Simulation summary

HfVN2 (space group P-6m2, hexagonal)
functional: PET-OMat-S (machine-learned potential)
K0: 209 GPa

NaCl-type HfC
functional: SevenNet-l3i5 (machine-learned potential)
K0: 242 GPa
experiment: bulk modulus = 242 GPa (B1 NaCl, 298 K)

rocksalt LaSe
functional: PBEsol
K0: 78 GPa
experiment: bulk modulus = 74 GPa

tetragonal BiOI
functional: RPBE+D3
K0: 31 GPa

Co (space group Fm-3m)
functional: r2SCAN
K0: 208 GPa
experiment: bulk modulus = 182 GPa (300 K)

YCu2InO4 (space group C2/m, monoclinic)
functional: MACE-MPA-0 (machine-learned potential)
K0: 113 GPa

VAl3O6 (space group R3)
functional: PET-OMat-S+D3(BJ) (machine-learned potential)
K0: 227 GPa

La3InSi (space group Pm-3m)
functional: PBE
K0: 37 GPa

MnFeCo3Ni3 (space group P4mm, tetragonal)
functional: MACE-MPA-0 (machine-learned potential)
K0: 167 GPa

HfTiAl3C4 (space group P-6m2, hexagonal)
functional: PET-OMat-S (machine-learned potential)
K0: 188 GPa

B2 CuPd
functional: SCAN
K0: 181 GPa

Ge3Si3C (space group Cm, monoclinic)
functional: PET-MAD-S 1.6 (machine-learned potential)
K0: 96 GPa